First-principles data

crystal & symmetry & case & theory & result & measured \\
\hline
SnGeSb4Te8 & C2/m, monoclinic & -2.4% biaxial strain in the (100) plane & MACE-MPA-0 (machine-learned potential) & volume per atom 30.8 Å³/atom & - \\
LuAP & Cm, monoclinic & - & GGA-PBE & volume per atom 11.3 Å³/atom & - \\
K2NaCl3 (potassium sodium chloride) & P-3m1, trigonal & -2.4% biaxial strain in the (0001) plane & GGA-PBE & unit cell dimension a 4.225 Å; lattice parameter c 10.93 Å; crystal density 2.040 g/cm3; mean nearest-neighbor separation 3.011 Å; min. K–1NN distance 3.118 Å; longest center-to-vertex distance in the K coordination polyhedron 3.121 Å & - \\
MoSSe & - & isolated sheet & LDA & frequency of the lowest Γ-point optical mode (negative values denote imaginary frequencies) 132.4 cm⁻¹ & - \\
rocksalt hafnium nitride & - & - & optB88-vdW & K_0 276 GPa & bulk modulus = 260 GPa \\
MgPdF4 (magnesium palladium fluoride) & Cmmm, orthorhombic & - & GGA-PBE & unit cell dimension a 6.743 Å; unit-cell edge length b 6.795 Å; lattice parameter c 3.382 Å; crystal density 4.430 g/cm3; mean nearest-neighbor separation 2.054 Å; min. F–1NN distance 1.991 Å & - \\
sodium oxide & Pn-3m, cubic & - & PET-OMAD-S (machine-learned potential) & volume per atom 20.8 Å³/atom & Na2O (Fm-3m): volume = 14.25 Å³/atom (diffraction) \\
KCuVN2 & P-4m2 & -1.5% biaxial strain in the (001) plane & SevenNet-0 (machine-learned potential) & volume per atom 14.9 Å³/atom & - \\